DFT results

Compound; Space group; System; Method; Remark; Result; lab value
Hf2ZrN4; Cmcm; -; r²SCAN+rVV10; -; bulk modulus B_0 251 GPa; -
moissanite-6H (carborundum); -; -; Boltzmann equation in r²SCAN; -; "fractional contribution of intermode tunnelling to κ_ph at T = 300 K from the phonon Boltzmann equation in r2SCAN 0.20 %; lattice thermal conductivity anisotropy ratio κ_max/κ_min at 300 K (BTE, r2SCAN) 1.57; κ_lat along the lowest-conductivity axis (T = 300 K, BTE, r²SCAN) 267.30 W m-1 K-1; average phonon linewidth-to-frequency ratio at 300 K from the Boltzmann transport equation with r2SCAN 0.13 %; lattice thermal conductivity (κ_xx + κ_yy + κ_zz)/3 at 300 K (r2SCAN, BTE) 369.49 W m-1 K-1; isotropically averaged lattice contribution to the thermal conductivity for a crystallite size of 20 nm at 300 K (DFT, r2SCAN) 30.5 W m-1 K-1"; thermal conductivity = 4.9 W/(cm K) (6H, 293 K, doping 1e17 cm-3)
ordered Sr0.75Ca0.25O; Pm-3m, No. 221; -; Boltzmann equation in r²SCAN; -; mean relative phonon linewidth at 300 K (r2SCAN) 20.1 %; -
Ca1 Cd2 Sb2 (10-11); P-3m1, No. 164; -; DFT-r2SCAN; -; surface energy σ 0.4 J/m²; -
ordered Ge0.125Si0.875; P-43m, No. 215; -; AMSET without the carriers' screening of phonons (r²SCAN's bands fitted to HSE06's, with spin-orbit coupling); -; "n-type Seebeck coefficient S (10¹⁹ cm⁻³, 600 K, AMSET) -358 μV K⁻¹; polar optical phonon scattering rate of electrons in the pure crystal at 600 K 0 per ps; ratio of POP to total scattering rate for electrons in the pristine crystal at T = 600 K 0.00 %"; -
Cr1 O8 S1 Ti1; P3, No. 143; -; r²SCAN+U; -; volume 14 Å^3/atom; -
Na1 S2 Sm1; R-3m, No. 166; -; Boltzmann equation in r²SCAN; -; "fractional contribution of intermode tunnelling to κ_ph at T = 300 K from the phonon Boltzmann equation in r2SCAN 2.00 %; lattice thermal conductivity anisotropy ratio κ_max/κ_min at 300 K (BTE, r2SCAN) 2.39; κ_lat along the lowest-conductivity axis (T = 300 K, BTE, r²SCAN) 1.88 W m-1 K-1; average phonon linewidth-to-frequency ratio at 300 K from the Boltzmann transport equation with r2SCAN 2.40 %; mean phonon thermal conductivity at 300 K calculated with the r2SCAN functional 3.62 W m-1 K-1"; -
Rh4 Si3 Sr1; P21/m, No. 11; -; r²SCAN, harmonic; -; "lowest Γ-point optical phonon frequency (r2SCAN, negative if imaginary) 91 cm^-1; r2SCAN wavenumber of the highest optical mode at Γ excluding the non-analytical term 404 cm^-1; ω_min at cell-doubling q-points (r2SCAN, negative if imaginary) 42 cm^-1; frequency of the leading phonon instability in r²SCAN (negative, 0 if no mode is unstable) 0 cm^-1; maximum phonon frequency (r2SCAN) 404 cm^-1; average phonon frequency (r2SCAN) 212 cm^-1"; -
BaZr(PO4)2; P-3m1; (10-12) surface; DFT-r2SCAN; -; surface energy σ 0.7 J/m²; -
Cd2 Cu1 Ga1 S4; I-42m, No. 121; -; DFT-r2SCAN; -; maximum directional lattice thermal conductivity at 300 K from the Boltzmann transport equation with r2SCAN 5.59 W m-1 K-1; -
delta′-SrSiO3; P21/c; -; DFT-r2SCAN; -; maximum directional lattice thermal conductivity at 300 K from the Boltzmann transport equation with r2SCAN 2.47 W m-1 K-1; -
Ba1 Cu1 F7 In1; P21/c, No. 14; -; r²SCAN+U; -; bulk modulus B_0 53 GPa; -
KInSe2; I-42d; (103) surface; r²SCAN+rVV10; -; surface energy σ 0.5 J/m²; -
Ag2 La1 Mg4 (001); P42/mnm, No. 136; -; DFT-r2SCAN; -; surface energy σ 1.0 J/m²; -
Ca3Sn2O7; Cmc21; -; phonons at Γ and the response to a field (r²SCAN); -; "relative permittivity ε_r (static, AMSET input) 13.5; ħω_po 63 meV"; -
Y2Os5P2; P4/mmm; -; DFT-PBEsol; -; bulk modulus B_0 214 GPa; -
Ga4SnSb2Te; I-42m; -; TASK; -; computed E_g 0.7 eV; -
lithium metaantimonate (LiSbO3); R-3, No. 148; -; DFT-HSE06; -; computed E_g 4.6 eV; -
KSnAs; P63mc; -; r²SCAN+rVV10; -; bulk modulus B_0 31 GPa; -
NdAgTe2; P-421m; -; r²SCANh; without LO-TO splitting; maximum zone-center phonon frequency (no LO-TO splitting) 150 cm^-1; -
barium nickel tantalate (Ba3NiTa2O9); P-3m1, No. 164; -; r²SCAN+U; -; "G-modulus 87 GPa; Young's modulus 219 GPa"; -
Sc2Si2O7; C2/m; temperature: 300; Boltzmann equation in PET-MAD, on a structure that the potential relaxed and DFT didn't; -; "relative weight of the Wigner coherence term in κ_lat at 300 K (BTE with an ML interatomic potential) 4.04 %; four-phonon scattering fraction for heat-carrying phonons at 300 K (BTE, MLIP) 8.7 %; MLIP-BTE mean free path Λ_50 at 50% thermal conductivity accumulation at 300 K 44.7 nm; κ_ph(300 K) along a from Boltzmann transport with a machine-learned force field 10.46 W m-1 K-1; κ_ph,b (300 K, MLIP + BTE) 9.43 W m-1 K-1; lattice thermal conductivity along the c axis at 300 K (BTE, MLIP) 10.93 W m-1 K-1"; thermal conductivity = 9.3 W/(m K) (polycrystal, 295 K, steady-state thermoreflectance)
rhombohedral perovskite praseodymium orthoaluminate; -; -; r²SCAN, Reuss's bound at 300 K; -; B_R (300 K, r2SCAN) 196.6 GPa; -
G-phase Hf6Co16Si7; -; -; DFT-r2SCAN; -; ΔH_f -0.6 eV atom⁻¹; -
Li2 S4 W1; P-42m, No. 111; -; vdW-DF-cx; -; volume 27 Å^3/atom; -
Sm3Ga2Sn3; Cmcm; -; DFT-r2SCAN; -; bulk modulus B_0 68 GPa; -
O13 Sc2 Zr5; P1, No. 1; -; DFT-r2SCAN; -; ΔH_f -3.7 eV atom⁻¹; -
FeAlO3; R-3; -; DFT-r2SCAN; -; bulk modulus B_0 230 GPa; -
Fe1 Ge1 Nb1; P-62m, No. 189; -; DFT-r2SCAN; -; bulk modulus B_0 173 GPa; -
NiAs-type titanium monoarsenide; P63/mmc, No. 194; -; linear response in r²SCAN; -; EPC constant λ 0.33; -
Al1 Co1 Fe2; Pmmm, No. 47; -; DFT-r2SCAN; -; volume 12 Å^3/atom; -
Ga3 Pd5; Pbam, No. 55; -; DFT-r2SCAN; -; magnetic moment 0.0 μB per atom; -